First-principles data

Calculations on orthorhombic GeSe with LDA yield a computed minimum direct band gap of 0.794 eV. In the lab, it shows a smallest direct gap of 1.21 eV (orthorhombic layered, 300 K, photoreflectance).
Calculations on the (110) surface of Sb4Se3Te3 (P-1) (7.0 Å film) with HSE06 yield a computed minimum direct band gap of 1.244 eV.
Calculations on the (11-20) facet of AlBNAs (R3m) (film 8.1 angstroms in thickness) with HSE06@PBE yield a computed minimum direct band gap of 1.606 eV.
Calculations on the (11-20) facet of rhombohedral GeTe (film 6.2 angstroms in thickness) with HSE06@PBE yield a computed minimum direct band gap of 1.043 eV.
With PBEsol, we obtain for the (11-20) surface of wurtzite AlP (P63mc) (7.7 Å film) a computed minimum direct band gap of 1.801 eV. When bulk AlP (F-43m) is measured, the smallest direct gap is 3.62 eV.
With HSE06@PBE, we obtain for a (001) film of ZrGeO4 (roughly 11 Å in thickness, outermost O sites occupied by S) a computed minimum direct band gap of 2.782 eV.
Calculations on a sheet of In2TeSe (P3m1) (3 layers) with HSE06@PBE yield a computed minimum direct band gap of 1.171 eV.
With HSE06@PBE, we obtain for the (110) surface of zinc-blende CdSe (F-43m) (4.3 Å film) a computed minimum direct band gap of 2.705 eV. Measurements on bulk CdSe (sphalerite, F-43m) find a band gap of 1.7 eV (300 K, direct).
Calculations on the (11-20) facet of h-WO3 (P6/mmm) (film 12.4 angstroms in thickness) with AM05 yield a computed minimum direct band gap of 1.023 eV. When bulk WO3 (P21/c) is measured, the smallest direct gap is 3.5 eV (direct optical gap, photoelectrochemical).
Calculations on the (0 1 0) facet of Cd2ZnSeTe2 (Imm2) (film 6.6 angstroms in thickness) with PBE0@PBE yield a computed minimum direct band gap of 2.580 eV.
Calculations on the (11-20) facet of InBPAs (P3m1) (film 5.6 angstroms in thickness) with revPBE (remark: doubtful: the gap is so narrow that the bands may be crossed or inverted) yield a computed minimum direct band gap of 0.483 eV.
Calculations on the (11-20) facet of MgGeN2 (P3m1) (film 6.4 angstroms in thickness) with HSE06@PBE yield a computed minimum direct band gap of 2.335 eV. Experiment gives MgGeN2 (Pna21) a band gap of 4.28 eV (film, optical transmittance).
With HSE06, we obtain for ZnTiO3 (Pna21) a computed minimum direct band gap of 4.488 eV. When ZnTiO3 (R-3) is measured, the band gap is 3.1 eV.
Calculations on m-HfO2 with HSE06@PBE yield a computed minimum direct band gap of 6.015 eV. Experiment gives HfO2 (P21/c) a smallest direct gap of 5.61 eV (monoclinic, powder, 300 K, diffuse reflectance).
With HSE06@PBE, we obtain for a (100) film of InGaAlAs3 (t_film ≈ 8 Å, surface ∥ parent {100}_tet) a computed minimum direct band gap of 1.779 eV.
With HSE06, we obtain for the (11-20) facet of Al2PAs (P3m1) (film 5.9 angstroms in thickness) a computed minimum direct band gap of 2.126 eV.
With LDA, we obtain for GeSi2N4 (P21/m) a computed minimum direct band gap of 3.958 eV.
Calculations on the (100) surface of Sc4InN5 (I4/m) (14.4 Å film) with PBE yield a computed minimum direct band gap of 1.293 eV.
Calculations on Ba3GaN3 (P63/m) with LAK yield a computed minimum direct band gap of 0.765 eV.
Calculations on SiGe2N4 (P21/m) with PBE0@PBE yield a computed minimum direct band gap of 5.243 eV.
With PBE0@PBE, we obtain for the (0 0 1) facet of Li4NH (I41/a) (film 4.9 angstroms in thickness) a computed minimum direct band gap of 2.712 eV.
Calculations on the (100) surface of ZrTiO4 (Pmma) (5.8 Å film) with HSE06 yield a computed minimum direct band gap of 4.170 eV. As measured, bulk ZrTiO4 (alloy, Pbcn) has a band gap of 3.65 eV (diffuse reflectance at room temperature).
With PBE, we obtain for the (1 1 0) facet of orthorhombic tridymite (SiO2) (C2221) (film 4.4 angstroms in thickness) a computed minimum direct band gap of 5.386 eV. Experimentally, bulk SiO2 (P42/mnm) has an optical gap of 8.75 eV (single crystal, 290 K, optical absorption threshold).
Calculations on the (11-20) facet of GaAlAsSb (R3m) (film 10.6 angstroms in thickness) with HSE06@PBE yield a computed minimum direct band gap of 1.377 eV.